First-principles data

β-Cu₂HgI₄ (No. 121), uniaxially strained by -3% along [001]
functional: DFT (PBEsol)
remark: without LO-TO splitting
maximum zone-center phonon frequency (no LO-TO splitting): 147 cm^-1

Cs₂N₃I (No. 127)
functional: r2SCAN+D3(BJ)
electron band mass: 0.63 m_e

TaNi₅ (No. 216), uniaxially strained by +1.2% along [111]
functional: PET-MAD-S 1.6 (machine-learned potential)
frequency of the lowest Γ-point optical mode (negative values denote imaginary frequencies): 99.04 cm^-1

RhCu₂In (No. 123), uniaxially strained by +2.4% along [001]
functional: SevenNet-l3i5 (machine-learned potential)
remark: without LO-TO splitting
maximum zone-center phonon frequency (no LO-TO splitting): 198 cm^-1

CsKTe (R-3m)
functional: r2SCAN+D4
atomic volume: 52 Å3/atom

Cs₂H₂SeS (No. 6)
functional: hybrid DFT (HSE06)
theoretical energy gap: 3.9 eV

rhombohedral BN, uniaxially strained by +1.5% along [112̄0]
functional: rev-vdW-DF2
atomic volume: 9 Å3/atom
experimental value: unstrained BN (F-43m): volume 5.91 Å³/atom (diffraction)

Ca₂AlSi (No. 38), using the Ca₂GaSi cell parameters
functional: DFT (r2SCAN)
average nearest-neighbor distance ⟨d_NN⟩: 2.822 angstrom
mean bond length between the Al site and its 2 nearest neighbours: 2.512 angstrom

Cs2RuO2Cl4 (I4/mmm)
functional: GW (G0W0@r2SCAN)
theoretical E_g (direct): 4.342 eV

Hf2MoAg (P4/mmm)
functional: DFT (r2SCAN)
ab-plane electron-phonon resistivity at 300 K: 23.97 micro-ohm cm
phonon-induced electrical resistivity in the c direction at 300 K: 18.08 micro-ohm cm
electron-phonon interaction constant lambda: 0.451
average distance an electron travels between collisions at 300 K: 5.578 nm

MgGa2Se3Te (P1), +0.75% uniaxial strain along [010]
functional: SCAN+rVV10
atomic volume: 27 Å3/atom

AcSBr (P4/nmm)
functional: r2SCAN+SOC
remark: doubtful
hole conductivity effective mass (directional harmonic mean): 0.956 m_e

scheelite-type YVO4 (I41/a)
functional: mBJ
theoretical energy gap: 3.5 eV
experimental value: YVO4 (I41/amd): band gap 3.7 eV (phosphor host, Eu activated)

LiNbO3-type ZnSnO₃, uniaxially strained by +2.25% along [0001]
functional: DFT (r2SCAN)
atomic volume: 11 Å3/atom

Cu₂Te₂S (No. 12), +3% biaxial strain in (001), no Poisson relaxation
functional: DFT (PBEsol)
theoretical energy gap: 0.0 eV

Si4Ge3Sn (R3m)
functional: DFT (LDA)
theoretical energy gap: 0.0 eV

WMo₂ (No. 129), using the TaMo₂ cell parameters
functional: OFR2
DOS near E_F (about ±0.2 eV): 0.556 states/eV per atom

zinc blende GaN (No. 216), uniaxially strained by -1.5% along [111]
functional: DFT (LDA)
atomic volume: 11 Å3/atom
experimental value: unstrained GaN (P63mc): volume 11.52 Å³/atom (diffraction)

ZrHf₂W (No. 123)
functional: PET-OMat-S (machine-learned potential)
c44: 27.09 GPa
ν_VRH: 0.369
polycrystalline longitudinal elastic wave velocity v_l: 3.334 km s⁻¹
speed of sound (shear waves, polycrystal): 1.521 km s⁻¹
Debye temperature from elastic constants: 185.4 K

TeSeO₄ (No. 46)
functional: DFT (r2SCAN)
highest Γ-point phonon frequency of the simulation cell: 825.3 cm^-1

Sr₃InO (No. 221), using the Ba₃InO cell parameters
functional: DFT (PBEsol)
DOS near E_F (about ±0.2 eV): 0.864 states/eV per atom
intraband plasma frequency ω_p (isotropic average): 2.898 eV
bulk resistivity × MFP, directional mean: 22.37 10⁻¹⁶ Ω m²

TaCr2Mn (F-43m), +1.2% biaxial strain in the (111) plane
functional: PET-OMat-S (machine-learned potential)
E_strain: 3.572 meV per atom
average in-plane normal stress (+ tensile, − compressive): 3.725 GPa

MgTl₂SeSTe₂ (No. 1)
functional: DFT (LDA)
remark: doubtful: it includes the strain energy of another functional's geometry
formation energy per atom: -0.3 eV per atom

YAlN₂ (No. 156), uniaxially strained by +3% along [11̄00]
functional: QSGW
theoretical energy gap: 3.4 eV